compound & space group & system & method & remark & result & measured \\
\hline
InSbS & C2/m, no. 12 & substitutional Cl on the S site (Cl_S), under the most favorable growth conditions for the defect & r²SCAN+rVV10 with HSE06 band edges & further charges may be stable & E_form at the VBM (q = +1) 0.08 eV; E_form at the VBM (q = 0) 1.13 eV; E_form at the VBM (q = -1) 2.11 eV; E_form at the VBM (q = -2) 3.65 eV; E_form at the VBM (q = -3) 5.16 eV & - \\
alpha-silver gallium oxide & - & O vacancy (V_O) & DD-RSH-CAM & further charges may be stable & zero-phonon transition energy for hole capture by the q = +1 defect 1.43 eV; relaxation energy for hole capture in charge state +1 0.39 eV; mean phonon energy ħω for hole capture at q = +1 48 meV; Huang–Rhys factor S (lower bound, hole capture, q = +1) 8.3; classical barrier for nonradiative hole capture in charge state +1 0.68 eV; PL peak position for radiative hole capture by the +1 charge state 1.04 eV & - \\
Ba3Nb5O15 & P4/mbm & (100) surface, ending in O (out of NbO2) over NbO & r2SCAN meta-GGA & - & work function φ 3.29 eV & - \\
LaF3 & P-3c1 & (10-11) surface, ending in F over half a plane of F, half a plane of F and La, from the bulk band edges & HSE06 hybrid DFT & - & ionisation energy 9.89 eV & LaF3 (P-3c1): ionisation energy = 11.7 eV (film, ultraviolet photoemission threshold) \\
GaScSr₂Te₅(010) slab & Cmc2₁, no. 36 & terminated by ScTe over Te, from the bulk band edges & HSE06 hybrid DFT & - & ionisation energy 5.41 eV & - \\
(BaₓSr₁₋ₓ)₂SiO₄ (x = 0.75) & Pnma, no. 62 & randomly mixed alloy & HSE06 hybrid DFT & - & computed SOC-corrected band gap 6.34 eV; computed band-gap bowing 0.17 eV & - \\
Cu₂SiS₃ & Cmc2₁, no. 36 & substitutional Mg on the Cu site (Mg_Cu), under the most favorable growth conditions for the defect & r²SCAN with HSE06 band edges & - & formation energy with the Fermi level at midgap 1.20 eV & - \\
Ta₄ScC₅(0001) slab & R-3m, no. 166 & terminated by a half layer of Sc over C & r2SCAN meta-GGA & - & surface energy γ 3.43 J m⁻² & - \\
barium tungstate-II & - & O vacancy (V_O), 4e site (0.22, 0.73, 0.55) & r²SCAN with HSE06 band edges & further charges may be stable & zero-phonon transition energy for hole capture by the q = +1 defect 3.79 eV; relaxation energy for hole capture in charge state +1 0.82 eV; mean phonon energy ħω for hole capture at q = +1 70 meV; classical barrier for nonradiative hole capture in charge state +1 2.68 eV; PL peak position for radiative hole capture by the +1 charge state 2.97 eV; emission linewidth at 300 K for hole capture by the +1 charge state 0.60 eV & - \\
Ba5Cr5O14 & P-3m1 & (01-11) surface, ending in Ba over Ba and O & r2SCAN meta-GGA & - & work function φ 1.76 eV & - \\
LiAl(NH₂)₄ (lithium tetraamidoaluminate) & P2₁/c, no. 14 & N vacancy (V_N), Wyckoff position 4e at (0.21, 0.54, 0.23), chemical potentials fixed by the host's decomposition products & r²SCAN+rVV10 with HSE06 band edges & further charges may be stable & formation energy with the Fermi level at midgap 1.82 eV & - \\
Ag₃HfSc₄(101) slab & P4/mmm, no. 123 & terminated by a half layer of Ag over Sc and Ag & r2SCAN meta-GGA & - & work function φ 3.64 eV & - \\
V₂CaO₅ & Pmmn, no. 59 & - & r²SCAN+U & - & magnetization M 0.00 μB/atom & - \\
SnRhS(001) slab & P2₁/c, no. 14 & terminated by Sn over RhS, from the bulk band edges & HSE06 hybrid DFT & - & ionisation energy 4.81 eV & - \\
27R-silicon carbide & R3m, no. 160 & substitutional B on the Si site (B_Si), crystallographic site 3a located at 0, 0, 0.44 & r²SCAN with HSE06 band edges & further charges may be stable & (0/1−) charge transition level above the VBM 0.55 eV; (0/1−) charge transition level below the CBM 2.37 eV & SiC (4H, P63mc): defect level above the valence band = 300 meV (for B, acceptor, shallowest level); SiC (6H, P63mc): defect level above the valence band = 0.27 eV (for B, acceptor) \\
CuHoS₂ & Pnma, no. 62 & S vacancy (V_S), 4c site (0.3, 0.25, 0.26) & HSE06 hybrid DFT & further charges may be stable; 4f levels left out & (2+/0) charge transition level above the VBM 1.27 eV; (2+/0) charge transition level below the CBM 1.36 eV & - \\
Ru₂Y₅(001) slab & C2/c, no. 15 & terminated by Ru over Y & r2SCAN meta-GGA & - & mean in-plane tensile surface stress 0.8 N/m & - \\
Ta3B2 & P4/mbm & - & r2SCAN meta-GGA & - & B–B nearest-neighbor distance 1.90 angstrom; dNN(Ta–B) 2.45 angstrom & - \\
InSb2S4Cl & C2/m & Cl on S's site, site 4i at 0.29 0 0.65 & r²SCAN+rVV10 with HSE06 band edges & further charges may be stable & (1+/1−) charge transition level above the VBM 2.15 eV; (1+/1−) charge transition level below the CBM 0.05 eV & - \\
Bi₂GeS₄(001) slab & Pnma, no. 62 & terminated by 2 S over Ge, from the bulk band edges & HSE06 hybrid DFT & - & electron affinity 4.97 eV & - \\
chalcopyrite AlGaAs₂ & - & substitutional Si on the Al site (Si_Al) & r²SCAN with HSE06 band edges & - & (1+/0) charge transition level above the VBM 1.90 eV; (1+/0) charge transition level below the CBM 0.17 eV; (0/1−) charge transition level above the VBM 2.03 eV; (0/1−) charge transition level below the CBM 0.05 eV & - \\
Heusler MnNi₂Sb & - & - & r2SCAN meta-GGA & - & m(Ni) 0.20 μ_B; m(Mn) 3.86 μ_B & - \\
InGeS₃ & P-31m, no. 162 & - & r²SCAN+rVV10 with HSE06 band edges & - & p-type doping limit above the VBM 0.85 eV; n-type Fermi-level limit below the conduction band edge -0.17 eV & - \\
Zn₃MgS₄(010) slab & Pm, no. 6 & terminated by Zn₂S₂ over MgZnS₂, from the bulk band edges & HSE06 hybrid DFT & - & electron affinity 3.45 eV & - \\
CaLu2O4 & Pnma & Zr on Lu's site, site 4c at 0.08 0.25 0.89 & DD-RSH-CAM & further charges may be stable & (1+/0) charge transition level above the VBM 6.22 eV; (1+/0) charge transition level below the CBM 0.63 eV; (0/1−) charge transition level above the VBM 6.31 eV; (0/1−) charge transition level below the CBM 0.54 eV & - \\
PuS (plutonium monosulfide) & R-3m, no. 166 & - & r2SCAN meta-GGA & - & dNN(Pu–S) 2.81 angstrom & - \\
CaAgSb & Pnma & interstitial H & DD-RSH-CAM & - & (0/1−) charge transition level above the VBM 0.00 eV; (0/1−) charge transition level below the CBM 0.42 eV & - \\
Ca3MgIn & Cmcm & (001) surface, ending in Ca3MgIn over Ca3MgIn & r2SCAN meta-GGA & - & work function φ 3.12 eV & - \\
trigonal antimony triiodide & - & substitutional Te on the I site (Te_I) & r²SCAN+rVV10 with HSE06 band edges & further charges may be stable & (0/1−) charge transition level above the VBM 0.73 eV; (0/1−) charge transition level below the CBM 1.88 eV & - \\
Pt2GaSn & P21/m & (011) surface, ending in Sn over Pt & r2SCAN meta-GGA & - & surface energy γ 1.35 J m⁻² & - \\
Sc5SiS4 & I4/m & (110) surface, ending in ScS over ScS and ScSi & r2SCAN meta-GGA & - & work function φ 2.69 eV & - \\
Sc₂SrF₈ & C2/m, no. 12 & Sr self-interstitial (Srᵢ) & r²SCAN with HSE06 band edges & further charges may be stable & no. of unpaired e⁻ (charge +2) 0.00; no. of unpaired e⁻ (charge +1) 1 & - \\